First-principles data

ScAgZn$_{11}$ in C2/m | r2SCAN | interband ε$_2$ at 3 eV: 21 | interband ε$_2$ at 5 eV: 3.9
Y3Al2 in P4/mbm | r2SCAN | average QTAIM charge of Y: 1.26 e | average QTAIM charge of Al: -1.88 e
RuTa$_2$(P$_2$O$_7$)$_3$ in P2$_1$/c | r2SCAN | 4d orbital population per Ru atom (occupied states): 6.6 | VBM-referenced center of mass of the occupied Ru 4d partial DOS: -0.97 eV | 5d orbital population per Ta atom (occupied states): 2.1 | VBM-referenced center of mass of the occupied Ta 5d partial DOS: -8.17 eV | 3p orbital population per P atom (occupied states): 0.9 | VBM-referenced center of mass of the occupied P 3p partial DOS: -8.79 eV
Ca$_2$Pt$_4$Al$_3$ in Cmce | r2SCAN | bulk modulus B: 125 GPa
CuNbO$_3$ in Pnma | HSE06 | computed band gap E$_g$: 1.4 eV [lab value: CuNbO3 (C2/m): optical gap = 2.0 eV (at an unstated temperature)]
AgZn$_4$In in F$\bar{4}$3m | r2SCAN (remark: metallic, and in good metals electrons carry most of the heat) | bulk/shear modulus ratio: 5.28 | P-wave velocity V$_P$: 3.46 km/s | S-wave velocity V$_S$: 1.34 km/s | average elastic wave velocity v$_m$: 1.52 km/s | Debye characteristic temperature: 179 K | amorphous limit of the lattice thermal conductivity: 0.53 W/m·K
CaAg3 in P63/mmc | r2SCAN | electric field gradient V$_{zz}$ at Ca: -0.28 ×10²¹ V/m² | EFG asymmetry parameter η at the Ca site: 0.00 | Ca quadrupolar coupling magnitude: 0.273 MHz | highest ν$_{NQR}$(Ca): 0.058 MHz | electric field gradient V$_{zz}$ at Ag: 3.08 ×10²¹ V/m² | EFG asymmetry parameter η at the Ag site: 0.40
NaHF$_2$ in R$\bar{3}$m | r2SCAN shifted to the HSE06 gap | absorption threshold for vertical transitions at α = 1 μm⁻¹: 9.26 eV | computed E$_{onset}$ − E$_g$: 0.04 eV | absorption threshold for vertical transitions at α = 10 μm⁻¹: 9.87 eV | direct optical absorption coefficient α at λ = 589 nm: 0.00 per μm | photovoltaic efficiency limit of a 0.5 μm film from direct optical transitions: 0.0 %
Na$_3$PaNp$_2$S$_6$ in C2/m | r2SCAN | m(Pa): 1.15 Bohr magnetons | m(Np): 3.73 Bohr magnetons
Y6SnSb2Te3 in C2/m | r2SCAN+rVV10 | unscreened Drude plasma frequency ħω_p: 3.87 eV | smallest principal value of unscreened ħω_p: 3.75 eV | lowest-energy plasmon: 15.38 eV | absorptance averaged over the solar spectrum in the opaque limit: 62 % | fraction of daylight transmitted by a 10-nm-thick film: 43 % | spectral width of the hyperbolic regime: 0.00 eV
EuCd(OH)$_2$Cl$_2$ in P3m1 | r2SCAN | nearest-neighbour bond length d(O–H): 0.97 Å | nearest-neighbour bond length d(Cd–O): 2.34 Å | nearest-neighbour bond length d(Eu–O): 2.39 Å | nearest-neighbour bond length d(H–Cl): 2.66 Å
Sr(BF$_4$)$_3$ in P6$_3$/m | r2SCAN | average QTAIM charge of Sr: 1.80 e | average QTAIM charge of B: 2.52 e | average QTAIM charge of F: -0.78 e